Computed values

SrCaPd2Sn4Si2 (C2) by HSE06 → calculated band gap 0.00 eV
AgMn2Ta3 (P4/mmm) by r2SCAN → calculated band gap 0.00 eV
Ga2ScB3N6 (P-62m) by M06 → calculated band gap 3.03 eV
AsGePSnZn (P1) by PBEsol → calculated band gap 0.00 eV
beta-OPb, under 2 GPa by TASK → calculated band gap 3.31 eV [measured: OPb (Pbcm) at ambient pressure: band gap = 2.7 eV (at an unstated temperature)]
chalcopyrite As2GeZn, ε_biax = +2% in the (100) plane by r2SCAN → calculated band gap 0.35 eV [measured: unstrained As2GeZn (I-42d): band gap = 1.15 eV]
TiMoTaO6 (P-31c), +1.5% uniaxial strain along [11-20] by HSE06 → calculated band gap 1.65 eV
MoRu2Ni (P4/mmm) by HSE06 → calculated band gap 0.00 eV
CaPb2Te3 (Immm), uniaxial [010] strain of +1%, laterally clamped by PBEsol → calculated band gap 0.97 eV
CN2Pb (P63/mmc) by r²SCAN0 → calculated band gap 2.08 eV
Ga4InSb5 (Imm2), lattice fixed to that of InAl4Sb5 by HSE06 → calculated band gap 0.44 eV
H2SSr2 (P-3m1), [1-100]–[0001] shear strain: +6.75% by HSE06 → calculated band gap 2.77 eV